Task: estimate the DFT-PBEsol result for a slab model of the (11-20) surface of HfAgZn (about 9 Å thick, with In for the outermost Ag).
Answer: computed E_gap 0.00 eV

Task: estimate the HSE12s+SOC result for In2AlSb3 [Cm].
Answer: computed E_gap 0.00 eV

Task: estimate the WC result for Zn on the Ag site in monoclinic Mo7Ag [C2/m, monoclinic] (1 in 4) (remark: doubtful: it includes the strain energy of another functional's geometry).
Answer: substitutional energy -1.38 eV

Task: estimate the OFR2 result for P on the As site in cubic RuPdAs [F-43m, cubic] (1 in 16) (remark: doubtful: it includes the strain energy of another functional's geometry).
Answer: substitutional energy -0.77 eV

Q: What does DFT-r2SCAN give for the (11-20) surface of Sr2TeBr2 [P-3m1] (7.1 Å film)?
A: The surface energy is 0.48 J m-2.

Task: estimate the MACE-MPA-0 (machine-learned potential) result for La3Y5Bi4As2Te2 [Cm].
Answer: bulk elastic modulus 55 GPa

Task: estimate the DFT-r2SCAN result for P on the As site in monoclinic MgPd7Sb2As2 [C2/m, monoclinic] (1 in 8).
Answer: electronic density of states near the Fermi level (within about 0.4 eV) 0.419 states/eV per atom

Q: What does r2SCAN+rVV10 give for Ag on the Pb site (3-fold site) in tetragonal Pb3O4 [P42/mbc, tetragonal] (1 in 12)?
A: The substitutional energy is 3.25 eV.

Q: What does DFT-PBEsol give for triclinic Cs4Cu3NiAs4 [P1, triclinic]?
A: The E_f is -0.28 eV atom⁻¹.

Task: estimate the DFT-HSE06 result for monoclinic ordered Ga0.6Al0.4As0.8Sb0.2 [Cm, monoclinic].
Answer: unit-cell parameter a 13.54 angstrom, lattice constant b 4.084 angstrom, cell parameter along the c axis 10.01 angstrom, mass per unit volume 4.718 g/cm3, mean nearest-neighbour (NN) spacing 2.477 angstrom and conventional-cell β 119.5 degrees

Task: estimate the DFT-PBEsol result for a (001) slab of rutile TiO2 (7.4 Å film).
Answer: ionization potential (IP) 5.70 eV
Measurements on it find an ionisation energy of 7.57 eV (single crystal, (001) face, UPS work function plus XPS valence-band edge).

Q: What does PBEsol+DMFT give for orthorhombic ZrTa2MoGe2 [Fmm2, orthorhombic]?
A: The maximum dynamically screened moment of a d shell in the paramagnetic state is 0.162 μB, the largest equal-time local magnetic moment of any d shell is 1.785 μB and the mass enhancement m*/m is 1.056.

Task: estimate the MACE-MPA-0 (machine-learned potential) result for neutral Ni on the Rh site in hexagonal Mg3Rh2NiIn3 [P-62m, hexagonal] (27-atom cell, from the pure elements).
Answer: ΔE_f 0.74 eV

Q: What does LAK give for a neutral missing O atom (next to 2 Ge and 1 Pd) in a sheet of Pd2GeO6 (27-atom cell, from the pure elements) (remark: doubtful: it includes the strain energy of another functional's geometry)?
A: The ΔE_f is 2.49 eV.

Task: estimate the DFT (LDA) result for P on the Al site in Rh2O3(II)-type Al2O3 (1 in 16) (remark: doubtful: it includes the strain energy of another functional's geometry).
Answer: substitutional energy 6.19 eV

Task: estimate the DFT-r2SCAN result for monoclinic TlInSe [C2/m, monoclinic].
Answer: unit-cell parameter a 13.19 angstrom, lattice constant b 4.242 angstrom, cell parameter along the c axis 7.820 angstrom, mass per unit volume 7.235 g/cm3, mean nearest-neighbour (NN) spacing 2.890 angstrom and conventional-cell β 123.3 degrees

Q: What does DFT-HSE06 give for a (110) slab of orthorhombic CoCrO4 [Cmcm, orthorhombic] (4.5 Å film)?
A: The ionization potential (IP) is 8.58 eV.

Task: estimate the r2SCAN+SOC result for MgPt2Al [P4/mmm].
Answer: computed E_gap 0.00 eV

Task: estimate the DFT-r2SCAN result for a neutral Sr-on-Ba antisite (next to 1 Ba, 12 Mg and 3 Sr) in Ba3SrMg8 [P3m1] (36-atom cell).
Answer: electronic density of states near the Fermi level (within about 0.4 eV) 0.750 states/eV per atom

Task: estimate the HISS result for a (10-10) slab of hexagonal Ta2PdAl3 [P63/mmc, hexagonal] (13.4 Å film).
Answer: WF 4.32 eV

Task: estimate the PET-OMat-S (machine-learned potential) result for a neutral missing S atom in trigonal ordered WS0.5Se0.5Te [P3m1, trigonal] (24-atom cell, from the pure elements) (remark: doubtful: it includes the strain energy of another functional's geometry).
Answer: ΔE_f 3.53 eV

Q: What does DFT-PBEsol give for a (11-20) slab of trigonal Cd2HgSSe2 [P3m1, trigonal] (8.5 Å film)?
A: The electron affinity (EA) is 4.52 eV.

Q: What does DFT-HSE06 give for the (010) surface of TeSe [P212121] (16.4 Å film) (remark: doubtful: this k-mesh is coarse for a metal)?
A: The WF is 5.06 eV.

Task: estimate the DFT-HSE06 result for tetragonal ordered CdS0.5Te0.25Se0.25 [I-4, tetragonal].
Answer: computed E_gap 1.67 eV

Q: What does DFT-PBEsol give for tetragonal Ti4Ga5Sn [P4/m, tetragonal]?
A: The single-crystal elastic constant C33 is 190.5 GPa, the single-crystal elastic constant C44 is 93.70 GPa, the Hill-averaged Poisson ratio is 0.241, the polycrystalline longitudinal sound velocity is 5.561 km s⁻¹, the v_t (polycrystal) is 3.250 km s⁻¹ and the Debye temperature from elastic constants is 426.6 K.

Task: estimate the r2SCAN+SOC result for Ta on the Nb site in tetragonal CaNb2Ir2 [I4/mmm, tetragonal] (1 in 10) (remark: doubtful: it includes the strain energy of another functional's geometry).
Answer: substitutional energy -0.14 eV

Task: estimate the DD-RSH-CAM result for Mg on the Si site (site 3 of 7) in 21R-SiC [R3m, rhombohedral] (3.57% Mg) (remark: doubtful: the moment doesn't fit the electron count, so bands are partly filled on this k-mesh).
Answer: net spin magnetization integrated over the cell 1 μB and maximum site-projected spin moment 0.157 μB

Task: estimate the DFT-HSE06 result for tetragonal LaPtGe3 [I4mm, tetragonal].
Answer: electronic density of states near the Fermi level (within about 0.2 eV) 0.212 states/eV per atom

Q: What does PET-OMat-S (machine-learned potential) give for a (10-10) slab of hexagonal AuBi [P63/mmc, hexagonal] (11.9 Å film)?
A: The surface energy is 0.33 J m-2.

Q: What does HSE12s give for a (110) slab of tetragonal ZnSnBi2 [I-42d, tetragonal] (6.9 Å film) (remark: doubtful: it includes the strain energy of another functional's geometry)?
A: The surface energy is 0.40 J m-2.

Task: estimate the DFT-PBEsol result for Ni on the Pt site (12-fold site) in hexagonal CoPt2 [P-62m, hexagonal] (1 in 18).
Answer: substitutional energy -0.01 eV

Task: estimate the BEEF-vdW result for Au7In2Ga2 [C2/m] (remark: doubtful: it relaxed to a cell whose proportions differ from the given one's by over 8%).
Answer: E_f -0.12 eV atom⁻¹